Simulation summary

Compound; Space group; System; Theory; Remark; Result; experimental value
Ti₂HfC₃; Immm; -; r2SCAN; sensitive to the supercell; average vacancy-set energy 3.18 eV; -
HgGd₂O₄; C2/m; -; HSE06; -; theoretical electronic band gap 3.70 eV; -
KGeAs; P6₃mc; -; r2SCAN; -; mean atomic volume 27.2 Å³/atom; -
CuBa₂S₃; Pnma; -; r2SCAN; -; mean atomic volume 26.2 Å³/atom; -
TiSe₃; P2₁/m; -; rev-vdW-DF2; -; mean atomic volume 21.3 Å³/atom; -
Tc5Co; Cmmm; -; r2SCAN; -; "density 11.13 g/cm³; energy above the lowest-energy combination of other phases 91 meV/atom; atomisation energy per atom 5.91 eV atom⁻¹; density of states at the Fermi level 0.96 per eV per atom"; -
Zr₅CSb₃; P6₃/mcm; -; r2SCAN; -; "density 7.70 g/cm³; energy above the lowest-energy combination of other phases -10 meV/atom; atomisation energy per atom 5.72 eV atom⁻¹; density of states at the Fermi level 0.69 per eV per atom"; -
Th₄AuSe₃; I4/mmm; -; r2SCAN+rVV10; -; "shear modulus μ 42 GPa; tensile modulus 112 GPa"; -
LuSmO₃; Pnma; -; r2SCAN; -; "density 8.91 g/cm³; energy above the lowest-energy combination of other phases 30 meV/atom"; -
Mg2Mn3O8; C2/m; (100) surface; the study of adsorption in HSE06 (starting from r2SCAN's structures); -; hydrogen adsorption energy calculated with the HSE06 hybrid functional -0.37 eV; -
Cs₂TiO₈P₂; Pnma; -; r2SCAN; -; formation energy from the elements -2.67 eV atom⁻¹; -
Hf₄AlN₃(101̄0) surface; P6₃/mmc; -; r2SCAN; -; surface energy γ 1.90 J/m2; -
Mn10Pb3Sn3; P-62m; -; r2SCAN; -; mean atomic volume 19.9 Å³/atom; -
Zn₂CuLi₂; R3̄m; -; r2SCAN; -; "density 5.24 g/cm³; energy above the lowest-energy combination of other phases 7 meV/atom; atomisation energy per atom 2.16 eV atom⁻¹; density of states at the Fermi level 0.25 per eV per atom"; -
Sn₄Y₅; Cmce; -; r2SCAN; -; formation energy from the elements -0.89 eV atom⁻¹; -
PbIn₄Sr₃; Cmcm; -; PBEsol; -; "density 6.32 g/cm³; energy above the lowest-energy combination of other phases 10 meV/atom; density of states at the Fermi level 0.28 per eV per atom"; -
Hg5Te4S; R3m; -; r2SCAN; -; "density 7.67 g/cm³; energy above the lowest-energy combination of other phases 32 meV/atom; atomisation energy per atom 1.61 eV atom⁻¹; density of states at the Fermi level 0.02 per eV per atom"; -
CuLaOSe; P4/nmm; -; DD-r2SCANH with spin-orbit coupling; -; theoretical electronic band gap 2.80 eV; band gap 2.8 eV (powder, diffuse reflectance absorption edge)
Ga₅RhDy; P4/mmm; -; r2SCAN; -; mean atomic volume 17.8 Å³/atom; -
CdCa₂Te₃; Cc; -; r2SCAN+rVV10; -; "shear modulus μ 5 GPa; tensile modulus 14 GPa"; -
half-Heusler MgPtSb; F-43m; neutral Sb vacancy; r2SCAN; -; ΔM_tot per vacancy 0.00 μB; -
Zn₃P₂S₈; P4̄n2; -; an optimally tuned hybrid with spin-orbit coupling; -; theoretical electronic band gap 4.13 eV; band gap 3.12 eV (optical)
Mo₃Nb₄Ti; Im3̄m; -; r2SCAN; -; "density 8.73 g/cm³; energy above the lowest-energy combination of other phases 37 meV/atom; atomisation energy per atom 5.98 eV atom⁻¹; density of states at the Fermi level 1.15 per eV per atom"; -
tetragonal trirutile Ta₂CrO₆(1 1 0) surface; -; -; HSE06, as a correction to r2SCAN+rVV10; the crystal distorts in a learned potential; "HSE06 ionisation potential (IP) 5.07 eV; HSE06 electron affinity of the most stable surface 4.05 eV"; -